Simulation summary

DFT-r2SCAN run on Ga6In2AsSb7 (P1), Mg incorporated on the In sublattice (site 2 of 2), site fraction 1/6 finished: lattice parameter a = 4.350 Å, lattice constant b = 4.351 Å, c = 28.88 Å, average distance from the dopant site to its 4 nearest neighbors = 2.729 Å, relative change in volume per atom = -0.422 %
DFT-r2SCAN run on Cd7S4Se3 (R3) finished: lattice parameter a = 10.40 Å, c = 9.635 Å
DFT-r2SCAN run on BaAu2AlSn (Cmme), Ge substituting for Sn, 1 in 6 finished: lattice parameter a = 6.724 Å, lattice constant b = 6.777 Å, c = 10.62 Å, average distance from the dopant site to its 4 nearest neighbors = 2.818 Å, relative change in volume per atom = -1.103 %
DFT-HSE06 run on fergusonite NbYO4, Sc incorporated on the Nb sublattice, site fraction 1/4 finished: lattice parameter a = 7.026 Å, lattice constant b = 10.96 Å, c = 5.116 Å, average distance from the dopant site to its 4 nearest neighbors = 2.053 Å, relative change in volume per atom = 1.148 %
DFT-PBEsol run on fergusonite TaYO4 (C2/c) finished: lattice parameter a = 6.937 Å, lattice constant b = 10.90 Å, c = 5.042 Å; vs measured: b = 10.922 Å (powder X-ray diffraction, on the paper's own axes)
DFT-r2SCAN run on Pd14ZnAs (Amm2) finished: lattice parameter a = 8.922 Å, lattice constant b = 5.787 Å, c = 9.235 Å
DFT-r2SCAN run on Zn7Pt4Ca3 (P-1), Cd incorporated on the Ca sublattice (18-fold site), site fraction 1/6 finished: lattice parameter a = 4.326 Å, lattice constant b = 7.978 Å, c = 8.133 Å, average distance from the dopant site to its 18 nearest neighbors = 3.303 Å, relative change in volume per atom = -1.672 %
r2SCAN+D3(BJ) run on MoWAs2Br2 (P3m1), S incorporated on the Br sublattice (next to 3 Mo), site fraction 1/8 finished: lattice parameter a = 3.285 Å, c = 12.99 Å, average distance from the dopant site to its 3 nearest neighbors = 2.374 Å, relative change in volume per atom = -1.045 %
DFT-r2SCAN run on BaSbAs (P3m1) finished: lattice parameter a = 4.853 Å, c = 4.823 Å, D_calc = 5.639 g/cc, mean NN distance = 3.065 Å, minimum interatomic distance = 2.834 Å
DFT-PBEsol run on Pb3Zr5O (P63/mcm), F incorporated on the O sublattice, site fraction 1/4 finished: lattice parameter a = 8.493 Å, c = 5.798 Å, average distance from the dopant site to its 6 nearest neighbors = 2.566 Å, relative change in volume per atom = 0.665 %
DFT-r2SCAN run on La3SiN3O2 (Fmm2), P substituting for O (14-fold site), 1 in 8 finished: lattice parameter a = 9.958 Å, lattice constant b = 11.05 Å, c = 9.911 Å, average distance from the dopant site to its 14 nearest neighbors = 3.201 Å, relative change in volume per atom = 5.791 %
DFT-PBEsol run on NiFeB (Pnma) finished: lattice parameter a = 5.393 Å, lattice constant b = 3.112 Å, c = 6.278 Å
DFT-r2SCAN run on Cr3Mo4 (I4/mmm), Sb incorporated on the Cr sublattice (8-fold site), site fraction 1/15 finished: lattice parameter a = 3.050 Å, c = 21.31 Å, average distance from the dopant site to its 8 nearest neighbors = 2.724 Å, relative change in volume per atom = 1.852 %
r2SCAN+D3(BJ) run on ZrIBr2 (Amm2), Se substituting for I, 1 in 8 finished: lattice parameter a = 6.328 Å, lattice constant b = 12.38 Å, c = 6.887 Å, average distance from the dopant site to its 2 nearest neighbors = 2.565 Å, relative change in volume per atom = -2.129 %
DFT-r2SCAN run on AlCu2Ni (I4/mmm), Ge incorporated on the Al sublattice, doped with 11.1% germanium finished: lattice parameter a = 3.513 Å, c = 7.562 Å, average distance from the dopant site to its 12 nearest neighbors = 2.549 Å, relative change in volume per atom = 0.153 %
DFT-HSE06 run on Mg2C3 (C2/m), Cd incorporated on the Mg sublattice, site fraction 1/24 finished: lattice parameter a = 4.807 Å, lattice constant b = 4.672 Å, c = 5.027 Å, average distance from the dopant site to its 6 nearest neighbors = 2.448 Å, relative change in volume per atom = 0.907 %
r2SCAN+D3(BJ) run on ZrTiSn2S8 (P2/m), Sb substituting for S (next to 2 Sn and 1 Zr), 1 in 16 finished: lattice parameter a = 6.538 Å, lattice constant b = 3.606 Å, c = 11.89 Å, average distance from the dopant site to its 3 nearest neighbors = 2.640 Å, relative change in volume per atom = 5.095 %
DFT-r2SCAN run on Al5Ir4Ta (P4/mmm) finished: lattice parameter a = 2.955 Å, c = 16.07 Å
DFT-r2SCAN run on Heusler GaMnCo2, Mg incorporated on the Mn sublattice, site fraction 1/8 finished: lattice parameter a = 5.698 Å, average distance from the dopant site to its 8 nearest neighbors = 2.513 Å, relative change in volume per atom = 1.072 %
DFT-r2SCAN run on Nb2Ti3HfN6 (P4/mmm), Na incorporated on the Hf sublattice, site fraction 1/4 finished: lattice parameter a = 3.079 Å, c = 13.04 Å, average distance from the dopant site to its 6 nearest neighbors = 2.248 Å, relative change in volume per atom = -0.355 %
DFT-PBEsol run on filled skutterudite Ru4PrAs12, Ir incorporated on the Ru sublattice, site fraction 1/8 finished: lattice parameter a = 8.487 Å, average distance from the dopant site to its 6 nearest neighbors = 2.454 Å, relative change in volume per atom = 0.261 %
DFT-r2SCAN run on Al2Cu2Ca (I4/mmm), Ga incorporated on the Al sublattice, site fraction 1/10 finished: lattice parameter a = 4.075 Å, c = 10.63 Å, average distance from the dopant site to its 4 nearest neighbors = 2.486 Å, relative change in volume per atom = -0.180 %
DFT-r2SCAN run on Ag4LaMg5 (P4/mmm) finished: lattice parameter a = 3.310 Å, c = 18.59 Å, D_calc = 5.642 g/cc, mean NN distance = 2.905 Å, minimum interatomic distance = 2.854 Å
DFT-r2SCAN run on GeSi2N4 (P21/m), Ga substituting for Si (site 2 of 2), 12.5% Ga finished: lattice parameter a = 7.811 Å, lattice constant b = 2.981 Å, c = 7.847 Å, average distance from the dopant site to its 4 nearest neighbors = 1.880 Å, relative change in volume per atom = 2.407 %